DFT results

| formula | space group | case | theory | theoretical band gap [eV] | experiment |
|---|---|---|---|---|---|
| Zr6PtCu | Pm-3 | - | WC | 0.00 | - |
| In3AlP2As2 | Amm2 | +1.5% uniaxial strain along [001], other dimensions held | r2SCAN+D3(BJ) | 0.97 | - |
| Li2InGaSe4 | I-4 | +3% uniaxial strain along [001], other dimensions held | SOGGA11 | 2.74 | - |
| wurtzite CdTe | - | -1% uniaxial strain along [0001] | sX-LDA | 1.40 | CdTe (P63mc): band gap = 1.47 eV (film, UV-Vis absorption) |